compound & symmetry & system & theory & remark & result & observed \\
\hline
AgCuSe6 & C2/m & -1% biaxial strain in the (100) plane & vdW-DF2 & - & theoretical band gap 0.00 eV & - \\
Cs3MoO3H3 & R3 & - & DFT (PBEsol) & - & electron effective mass 1.08 m_e & - \\
InSiO3 & P-31m & - & DFT (PBEsol) & - & hole mass (harmonic mean over directions) 0.973 m_e & - \\
monoclinic tetrathiafulvalene (C$_6$H$_4$S$_4$) & - & external pressure of 1.5 GPa & rVV10 & - & hole mass (harmonic mean over directions) 1.787 m_e & - \\
Cu3AuAg2Zn8 & Pm & at 2.5 GPa & r2SCAN meta-GGA & doubtful: the cell's symmetry or starting geometry may have kept it from a lower structure & density of states within about 0.4 eV of the Fermi level 0.215 states/eV per atom & - \\
Sc$_3$Ag$_3$Te$_2$Se$_4$ & C2/m, monoclinic & - & r2SCAN meta-GGA & - & volume 23.4 Å³/atom & - \\
ordered Ti$_{0.5}$Zr$_{0.5}$SSe & P$\bar{3}$m1, trigonal & - & r²SCAN+D3(BJ) & - & volume 22.3 Å³/atom & - \\
Cr$_2$FePt$_9$ & P4/mmm, tetragonal & - & r2SCAN meta-GGA & - & transverse speed of sound in a polycrystal 2.318 km/s; elastic Debye temperature 315.3 K & - \\
K4CuP2 & R-3m & - & r2SCAN meta-GGA & - & formation energy -0.38 eV/atom & - \\
cubic perovskite KYbF$_3$ & Pm$\bar{3}$m, cubic & - & HSE06 hybrid DFT & 4f levels left out & theoretical smallest direct gap 8.508 eV; median energy of the optical transitions 19.03 eV & - \\
In$_6$BAs$_7$ & R3m, rhombohedral & - & PBEsol+D3(BJ) & doubtful: it includes the strain energy of another functional's geometry & formation energy 0.04 eV/atom & - \\
Pt$_2$ZnGe$_2$ & P$\bar{3}$m1, trigonal & external pressure of 8 GPa & DFT (PBEsol) & - & volume 15.8 Å³/atom & - \\
KAgC$_2$ & P4$_2$/mmc, tetragonal & - & r2SCAN meta-GGA & - & electron effective mass 0.37 m_e & - \\
Bi$_2$TeI & R$\bar{3}$m, rhombohedral & under biaxial strain of -1.6% in the (0001) plane & r²SCAN+D3(BJ) & - & strain normal to the (0001) plane 2.000 % & - \\
InGa3P2As2 & P3m1 & - & r²SCAN+D3(BJ) & - & volume 22.7 Å³/atom & - \\
Zn$_6$SSe$_2$Te$_3$ & Pm, monoclinic & - & DFT-LDA & - & hole mass (harmonic mean over directions) 0.195 m_e & - \\
Hf$_2$FeCd & P4/mmm, tetragonal & - & DFT (PBEsol) & - & volume 17.7 Å³/atom & - \\
In$_5$AlN$_3$As$_3$ & P3m1, trigonal & - & PET-OMAD-S (machine-learned potential) & - & volume 20.4 Å³/atom & - \\
CoPd4Ga5 & P4/mmm & on the lattice of CoPd4Al5 & PBEsol+DMFT & - & largest lasting moment of a d shell in the paramagnet 0.351 μB; largest instantaneous moment of a d shell 1.358 μB; mass enhancement of the quasiparticles 1.244 & - \\
Au$_2$CdGeSe$_2$Te$_2$ & Fmm2, orthorhombic & in the unit cell of Ag$_2$CdGeSe$_2$Te$_2$ & r2SCAN meta-GGA & - & density of states within about 0.2 eV of the Fermi level 0.079 states/eV per atom & - \\
WSeTe & Cm & - & MACE-MPA-0 (machine-learned potential) & doubtful: it includes the strain energy of another functional's geometry & energy relative to the C2/m order 20.80 meV/atom & - \\
Hf2MoWO10 & Pm & -0.5% biaxial strain in the (001) plane & MACE-MPA-0 (machine-learned potential) & - & volume 13.4 Å³/atom & - \\
CoAgSn2 & P-3m1 & - & vdW-DF & - & density of states within about 0.2 eV of the Fermi level 0.844 states/eV per atom; mean Fermi velocity 4.374 10⁵ m/s; shear modulus (Hill average) 24.41 GPa; Young's modulus (Hill average) 65.09 GPa; elastic constant C11 92.98 GPa; elastic constant C12 48.85 GPa & - \\
RhC6N6H3 & P-31m & -2.4% biaxial strain in the (0001) plane & DFT (PBEsol) & - & energy relative to the unstrained cell 1.024 meV/atom; mean in-plane stress, positive in tension -0.404 GPa & - \\
MnIrPt$_6$ & I4/mmm, tetragonal & under biaxial strain of +1.2% in the (001) plane & r2SCAN meta-GGA & - & strain normal to the (001) plane -1.411 % & - \\
yttrium phosphate & I4$_1$/amd, tetragonal & - & r2SCAN meta-GGA & - & volume 10.3 Å³/atom & volume 11.87 Å³/atom (diffraction) \\
BaSr2Lu2O6 & I4/mmm & on the lattice of BaSr2Sc2O6 & SCAN+rVV10 & - & theoretical band gap 2.58 eV & - \\
zinc-blende indium antimonide & F$\bar{4}$3m, cubic & - & TPSS & - & volume 35.9 Å³/atom & volume 33.85 Å³/atom (diffraction) \\
Ta2MoSe4Te2 & P3m1 & - & r²SCAN+rVV10 & - & volume 24.1 Å³/atom & - \\
Ba$_2$HfOS$_3$ & Immm, orthorhombic & - & SevenNet-0 (machine-learned potential) & - & bulk modulus 65 GPa & - \\
NaGaW2O8 & P-3m1 & - & DFT-LDA & - & volume 13.8 Å³/atom & - \\
C$_{22}$H$_{12}$S$_2$ & P2$_1$, monoclinic & external pressure of 4 GPa & r²SCAN+D3(BJ) & - & volume 8.6 Å³/atom & C22H12S2 (P21) at ambient pressure: volume 10.66 Å³/atom (293 K, diffraction) \\